| crystal | space group | case | functional | result | experiment |
|---|---|---|---|---|---|
| TaTiWMo | F4̄3m | - | TM | cell volume per atom 16.2 Å³/atom | - |
| HfPd | P2₁/m | - | MACE-MPA-0 (machine-learned potential) | ΔEf -0.69 eV per atom | HfPd (Cmcm): formation enthalpy = -134.8 kJ/mol (high-temperature mixing calorimetry at 1400 K) |
| Cu3O | P6322 | - | hybrid DFT (HSE06) | ΔEf -0.12 eV per atom | - |
| trigold nitride (Au₃N) | Pm3̄m | - | DFT (r2SCAN) | calculated lowest direct bandgap 1.447 eV | - |
| InCu₂Sn₄ | R3̄m | -1% biaxial strain in the (11-20) plane | HSE12 | cell volume per atom 22.9 Å³/atom | - |
| La₂Zn₂AsSbO₂ | P4mm | - | MACE-MPA-0 (machine-learned potential) | cell volume per atom 20.3 Å³/atom | - |
| germanium(IV) selenide (GeSe₂) | R3̄m | - | HISS | calculated electronic band gap 0.00 eV | GeSe2 (P21/c): band gap = 2.74 eV (at an unstated temperature) |
| Sc₂Al₂AsS₃ | Imm2 | - | r2SCAN+rVV10 | cell volume per atom 18.1 Å³/atom | - |